BaCoIn4 (Pmma); r²SCAN; largest spin moment within a sphere 1.08 μB
CrMn2AlC (P4/mmm); r²SCAN; largest spin moment within a sphere 2.84 μB
Ti4Ta3 (P2_1/m); r²SCAN; largest spin moment within a sphere 0.67 μB
K2CoI4 (P21/m); r2SCAN+U+rVV10; largest spin moment within a sphere 2.58 μB
ZnFeSi4O10 (P4/ncc); r2SCAN+U; largest spin moment within a sphere 3.48 μB; best other order less best altermagnet -0.3 meV per magnetic atom
MnNi2Ge3 (Cmmm); r²SCAN; largest spin moment within a sphere 2.95 μB
Cs2PaPu2Se6 (C2/m); r2SCAN+rVV10; largest spin moment within a sphere 4.83 μB
Hg2CoBr6 (C2/c); r2SCAN+U+rVV10; largest spin moment within a sphere 2.60 μB
MgMnFe2C (P4/mmm); r²SCAN; largest spin moment within a sphere 3.02 μB
AgRhIrO6 (P-31c); r²SCAN; largest spin moment within a sphere 0.57 μB
Hf3Fe4Ge2Si2 (Immm); r²SCAN; largest spin moment within a sphere 2.17 μB; best other order less best altermagnet -6.0 meV per magnetic atom
NaMnP (P4/nmm); r²SCAN; largest spin moment within a sphere 3.76 μB [lab value: ordered moment = 3.63 μB (for Mn, at 15 K, by neutron diffraction)]
FePt9Sn2 (P4/mmm); r²SCAN; largest spin moment within a sphere 3.68 μB
Pu2TeF4 (R-3m); r2SCAN+U; largest spin moment within a sphere 4.47 μB
BaMnMo2O8 (R-3); r2SCAN+U; largest spin moment within a sphere 4.23 μB
MgFeP (Pnma); r²SCAN; largest spin moment within a sphere 2.58 μB; mean spin splitting in the top 1 eV of filled states 0.086 eV; mean spin splitting in the bottom 1 eV of empty states 0.069 eV; largest spin polarisation of a current 56 %; best other order less best altermagnet 42 meV per magnetic atom
YCo6As4 (P-6m2); r²SCAN; largest spin moment within a sphere 1.14 μB
SrRhAsO6 (P312); r²SCAN; largest spin moment within a sphere 0.89 μB
C14H8Cu2N14 (P2_1/c); r2SCAN+rVV10; largest spin moment within a sphere 0.70 μB; best other order less best altermagnet -2.7 meV per magnetic atom
Cs2MnBr4 (Pnma); r2SCAN+U+rVV10; largest spin moment within a sphere 4.38 μB; best other order less best altermagnet -0.6 meV per magnetic atom
GdPd2Si2 (I4/mmm); r²SCAN; largest spin moment within a sphere 7.11 μB
K2SrPaSe4 (P2/m); r2SCAN+rVV10; largest spin moment within a sphere 0.98 μB
MnScInTe3 (Pnma); r2SCAN+rVV10; largest spin moment within a sphere 4.21 μB; best other order less best altermagnet -133 meV per magnetic atom
CaNiF4 (C2/c); r2SCAN+U; largest spin moment within a sphere 1.72 μB; best other order less best altermagnet -0.5 meV per magnetic atom